RPA@r2SCAN run on tetragonal ordered InAs0.5P0.5 in No. 123, 1 + 1 superlattice finished: E_f = -0.06 eV atom⁻¹
HSE06 run on monoclinic SnSi2Ge2C in No. 7, 2 + 2 superlattice (remark: doubtful: it includes the strain energy of another functional's geometry) finished: E_f = 0.37 eV atom⁻¹
GGA-PBEsol run on monoclinic InAuGeSe2S2 in No. 5, 1 + 1 superlattice finished: E_f = -0.30 eV atom⁻¹
SCAN run on tetragonal CoLaGe2Si in No. 107 (remark: doubtful: it includes the strain energy of another functional's geometry) finished: E_f = -0.63 eV atom⁻¹
rev-vdW-DF2 run on trigonal Al3Pt2 in No. 164 (remark: doubtful: it includes the strain energy of another functional's geometry) finished: E_f = -0.99 eV atom⁻¹ [expt.: formation enthalpy -475 kJ/mol, or -0.9846 eV/atom (quoted from the de Boer and Pretorius compilations)]
HSE06 run on monoclinic ordered CdTe0.5S0.5Se2 in No. 12, 1 + 1 superlattice (remark: doubtful: it includes the strain energy of another functional's geometry) finished: E_f = -0.11 eV atom⁻¹
r²SCAN run on tetragonal RuFeV2 in No. 123, 1 + 1 superlattice (remark: doubtful: it includes the strain energy of another functional's geometry) finished: E_f = -0.18 eV atom⁻¹
GGA-PBEsol run on monoclinic ordered Mg0.75Zn0.25Se0.25S0.25Te0.5 in No. 6, 2 + 2 superlattice finished: E_f = -0.90 eV atom⁻¹